Calculated properties

| compound | space group | system | expt. | functional | remark | result |
|---|---|---|---|---|---|---|
| ZnHgTe2 | P3m1 | +3% biaxial strain in the (11-20) plane | - | WC | - | average volume per atom 32.9 Å^3/atom |
| Cs₂SeCl₄Br₂ | I4/mmm, no. 139 | -1.5% biaxial strain parallel to (001) | - | GGA-PBEsol | - | average volume per atom 30.8 Å^3/atom |
| CdBr3 | C2 | - | - | GGA-PBEsol | - | ρ_calc 4.115 g/cm3; mean NN distance 2.578 angstrom; cell length a 12.09 angstrom; length of lattice vector b 6.330 angstrom; c-axis length 8.845 angstrom; β angle of the conventional unit cell 122.8 deg |
| MgTaN₂ | P4/mmm, no. 123 | - | - | GGA-PBEsol | - | average volume per atom 10.0 Å^3/atom |
| Sc2NbZn | P4/mmm | - | - | MACE-MPA-0 (machine-learned potential) | - | lowest zone-centre optic mode frequency (negative when imaginary) 96.81 cm-1 |
| Sr2Ag | I4/mmm | - | - | BLYP | doubtful | D(E) averaged from about 0.2 eV below to about 0.2 eV above EF 0.876 states/eV per atom |
| AlN | F-43m | -2% uniaxial strain along [110] | unstrained AlN (P63mc): volume 10.43 Å³/atom (diffraction) | HSE06 | - | average volume per atom 10.3 Å^3/atom |
| BaTaNbO₆ | Cm, no. 8 | - | - | MACE-MPA-0 (machine-learned potential) | - | lowest zone-centre optic mode frequency (negative when imaginary) 76.38 cm-1 |
| Cu₂GaZn₃ | P4̄m2, no. 115 | in the Cu₂GaAl₃ lattice | - | r²SCAN | - | intrinsic resistivity at 300 K 7.0 μΩ cm |
| KNa2SbO4 | I-42m | - | - | GGA-PBEsol | - | K0 37 GPa |
| LaTi₃ | Cmmm, no. 65 | in the LaSc₃ lattice | - | HSE06 | - | net magnetization 1.54 μB/atom |
| HfTiNbSe₆ | R3, no. 146 | - | - | HSE06+D3(BJ) | - | heat of formation -1.20 eV per atom |
| TaV3Mo4 | Pmmm | - | - | PET-OMat-S (machine-learned potential) | - | lowest zone-centre optic mode frequency (negative when imaginary) 91.43 cm-1 |
| K₂SnBr₄ | C2/m, no. 12 | - | - | rev-vdW-DF2 | doubtful: it relaxed to a cell whose proportions differ from the given one's by over 8%; without LO-TO splitting | maximum zone-center phonon frequency (no LO-TO splitting) 136 cm-1 |
| ZnO | - | applied [0001]–[11̄00] shear of +4.5% | - | rSCAN | - | energy relative to the unstrained structure 2.926 meV per atom; σ_shear 1.758 GPa |
| TiPt₂S₃Se₃ | Cm, no. 8 | -1.5% biaxial strain parallel to (001) | - | r2SCAN+D3(BJ) | - | energy relative to the unstrained structure 4.965 meV per atom; average in-plane stress (tensile positive) -2.633 GPa |